Calculated properties

WC gives NbPt2 (Immm, #71) a near-Fermi-level density of states (DOS, window half-width ≈ 0.2 eV) of 0.548 states/eV per atom and a mean Fermi velocity ⟨v_F⟩ of 6.127 10⁵ m/s. DFT-PBEsol predicts that tricalcium tungstate (P21/c, #14) ((100) biaxial strain, ε = +1.5%) has a mean atomic volume of 13 Å³ per atom. As measured, unstrained Ca3WO6 (P21/c) has a volume of 12.91 Å³/atom (diffraction). DFT-r2SCAN predicts that Co4SSe2Te (C222) has a near-Fermi-level density of states (DOS, window half-width ≈ 0.4 eV) of 0.813 states/eV per atom. DFT-PBEsol gives In4Ga3AlP8 (P-4m2, #115) a hole effective mass (harmonic mean over directions) of 0.186 m0 and a median photon energy of the optical transitions of 4.192 eV. DFT-r2SCAN gives U2AsN2 (P-3m1, #164) a transverse acoustic velocity v_T in polycrystalline form of 2.694 km s⁻¹ and a Debye temperature (elastic) of 343.7 K. DFT-r2SCAN predicts that MgAg2TeSe4 (Imma, #74) has a maximum first-shell bond length around selenium of 2.887 Å. DFT-HSE06 predicts that delafossite copper gallium oxide (R-3m, #166) (+1.5% axial strain along [11-20] at fixed cross-section) has a calculated band gap of 2.3 eV. In experiments on unstrained CuGaO2 (R-3m), the band gap is 2.55 eV (powder, optical absorption). DFT-r2SCAN gives lanthanum vanadate (I41/a, #88) a unit-cell parameter a of 5.203 Å, a lattice constant c of 11.93 Å, a theoretical density of 5.221 g/cm³ and an average nearest-neighbor distance of 1.855 Å. DFT (LDA) gives GaSCl (Amm2) (+1.5% biaxial strain in the (001) plane, other dimensions held) an electron effective mass m* of 0.35 m0. DFT-HSE06 gives Tl2MnFCl3 (Immm, #71) (remark: not the ground state) a theoretical density of 5.407 g/cm³, an average nearest-neighbor distance of 2.627 Å, a unit-cell parameter a of 4.133 Å, a length of lattice vector b of 5.194 Å, a lattice constant c of 16.85 Å and an average nearest-neighbor distance at the 2-coordinate Mn site of 2.067 Å. r²SCAN+rVV10 predicts that Sn2PtS6 (P-3m1, #164) has a mean atomic volume of 22 Å³ per atom. DFT-PBEsol gives InAl2BP4 (Cm, #8) a calculated band gap of 0.4 eV.